crystal  space group  system  functional  remark  result  measured
SnGeSi2O8  P3  -  rigid-ion Morse (force field)  -  volume per atom 19.1 A^3/atom  -
hexagonal Cd1 S1  P6$_3$mc  lattice fixed to that of CdSe  PBE+rVV10L  -  single-crystal elastic constant C33 59.64 GPa; single-crystal elastic constant C44 15.94 GPa; ν$_{VRH}$ 0.246; polycrystalline longitudinal sound velocity 3.598 km/s; isotropic aggregate V$_S$ 2.089 km/s; Θ$_D$ (elastic) 224.0 K  unstrained Cd1 S1 (P63mc): Poisson's ratio = 0.364 (isotropic average of measured elastic constants), longitudinal speed of sound = 4.47 km/s, transverse speed of sound = 1.8 km/s (300 K); unstrained Cd1 S1 (hexagonal, P63mc): C33 = 93.61 GPa (single crystal, 298 K), C44 = 14.87 GPa (single crystal, 298 K); unstrained Cd1 S1 (wurtzite, P63mc): Debye temperature = 219 K (0 K)
monoclinic As1 Li2 P1 S6  Cm  +3% biaxial (100) strain at constant perpendicular cell length  PBE  -  CBM effective mass 2.21 mₑ  -
orthorhombic Ag1 Fe1  Cmmm  -  PBE  doubtful  spin polarization near the Fermi level -62.63 %  -
Cu15Al4  P4/mmm  +4.5% biaxial strain in the (001) plane  r2SCAN  -  volume per atom 12.4 A^3/atom  -
hexagonal Rh1 Ru3  P$\bar{6}$m2  under biaxial strain of -1% in the (0001) plane  PET-MAD-S 1.6 (machine-learned potential)  -  frequency of the lowest Γ-point optical mode (negative values denote imaginary frequencies) 117.4 1/cm  -
tetragonal O6 Ru1 Sr2 Zr1  I4/m  under biaxial strain of -2% in the (001) plane  LDA  -  magnetic moment per atom 0.20 μB/atom  -
GaAl3N4  Pm  -2% biaxial strain in the (010) plane  r2SCAN  without LO-TO splitting  highest Γ-point phonon frequency 770 1/cm  -
monoclinic La1 Mg2 Nb1 O6  C2/m  -  PBE  -  average distance from the Mg site to its 5 nearest neighbors 2.047 angstrom  -
orthorhombic Al1 As1 B4 P4  Imm2  -  MACE-MPA-0 (machine-learned potential)  -  volume per atom 13.5 A^3/atom  -
tetragonal Ba2 O6 Ru1 Sn1  P4/mmm  -  PBEsol  -  electronic DOS in a window of about ±0.2 eV centered on the Fermi energy 0.358 states/eV per atom; spin polarization near the Fermi level -33.39 %; maximum atom-resolved spin moment 1.314 μB  -
orthorhombic Ge2 Hf1 O8 Zr1  C222  lattice fixed to that of HfZrMo$_2$O$_8$  HSEsol  -  computed E$_g$ 4.05 eV  -
orthorhombic Al1 Ga1 In1 Sb3  Imm2  under biaxial strain of -1% in the (100) plane  PET-OMat-S (machine-learned potential)  without LO-TO splitting  highest Γ-point phonon frequency 310 1/cm  -
rhombohedral S3 Sb2  R$\bar{3}$m  -  PBE+D3(BJ)  -  G$_{VRH}$ 25.52 GPa; polycrystalline Young's modulus (Hill) 62.75 GPa; single-crystal elastic constant C11 101.4 GPa; single-crystal elastic constant C12 28.48 GPa; single-crystal elastic constant C13 20.65 GPa  -
monoclinic Li5 O5 Sb1  C2/m  -  PBEsol  -  computed lowest direct bandgap 3.364 eV  -
hexagonal Hf1 N1  P6$_3$/mmc  under uniaxial strain of -1.6% in the [0001] direction  PBE  -  mean transverse strain ε$_{trans}$ 0.296 %  -
Ru2Ni2Cu  C2/m  -0.8% biaxial strain in the (100) plane  PBEsol  -  unit-cell parameter a 8.565 angstrom; lattice parameter b 2.561 angstrom; lattice parameter c 6.197 angstrom; ρ 10.79 g/cm^3; mean NN distance 2.484 angstrom; smallest first-neighbour distance of nickel 2.452 angstrom  -
TiMo3N4  P-3m1  -  MACE-MPA-0 (machine-learned potential)  -  single-crystal elastic constant C44 160.4 GPa; ν$_{VRH}$ 0.301; polycrystalline longitudinal sound velocity 8.820 km/s; isotropic aggregate V$_S$ 4.703 km/s; Θ$_D$ (elastic) 727.4 K  -
tetragonal Ba1 Bi1 Co2 Sb1  P4/nmm  -  PBE  -  E$_{form}$ -0.18 eV atom⁻¹  -
trigonal Al2 In1 Sb3  P3m1  under uniaxial strain of +1.5% in the [1$\bar{1}$00] direction  PET-OMAD-S (machine-learned potential)  without LO-TO splitting  highest Γ-point phonon frequency 313 1/cm  -
anti-NiAs-type NbN  -  under biaxial strain of -0.5% in the (0001) plane  r2SCAN  -  electronic DOS in a window of about ±0.2 eV centered on the Fermi energy 0.170 states/eV per atom; average electron speed at the Fermi level 4.538 10⁵ m/s; elastic strain energy 1.015 meV atom⁻¹; average in-plane stress (tensile positive) -3.918 GPa  -
tetragonal Ba2 O6 Pb1 Ti1  P4/mmm  -  PBE  -  volume per atom 14.7 A^3/atom  -
rhombohedral Cl3 Cs1 Mn1  R$\bar{3}$m  under uniaxial strain of -1.5% in the [1$\bar{1}$00] direction  PBEsol  not the ground state  mean transverse strain ε$_{trans}$ 0.377 %  -
tetragonal Hg1 S2 Sn4 Te3  I4mm  1 GPa  PET-OMAD-S (machine-learned potential)  -  volume per atom 26.9 A^3/atom  -
Al3 S1 Se1 Te1  -  ultrathin sheet  LDA  -  E$_{form}$ -0.60 eV atom⁻¹  -
CdNiO2  Fd-3m  -  MACE-MPA-0 (machine-learned potential)  -  polycrystalline longitudinal sound velocity 6.173 km/s; isotropic aggregate V$_S$ 3.304 km/s; Θ$_D$ (elastic) 487.5 K  -
PbZnTe2  P-6m2  -  optB88-vdW  -  volume per atom 39.6 A^3/atom  -
tetragonal Hf2 O8 Si1 Ti1  I$\bar{4}$m2  +2.4% shear, axes [110] and [001]  PBE  -  CBM effective mass 1.71 mₑ  -
rhombohedral C2 Mo1 Ti1 W1  R3m  -  LDA  -  electronic DOS in a window of about ±0.2 eV centered on the Fermi energy 0.700 states/eV per atom  -
trigonal As1 Ga3 P1 Sb1  P3m1  -  PET-OMAD-S+D3(BJ) (machine-learned potential)  -  single-crystal elastic constant C44 30.81 GPa; ν$_{VRH}$ 0.276; empirically estimated Vickers hardness 5.258 GPa; polycrystalline longitudinal sound velocity 4.612 km/s; isotropic aggregate V$_S$ 2.566 km/s; Θ$_D$ (elastic) 299.8 K  -
Li5AgO2S  P4/mmm  +0.75% uniaxial strain along [100]  optB88-vdW  -  CBM effective mass 0.96 mₑ  -
trigonal Br1 Fe2 P1  P3m1  -  rev-vdW-DF2  not the ground state  electronic DOS in a window of about ±0.2 eV centered on the Fermi energy 0.972 states/eV per atom; average electron speed at the Fermi level 0.788 10⁵ m/s; maximum atom-resolved spin moment 1.993 μB  -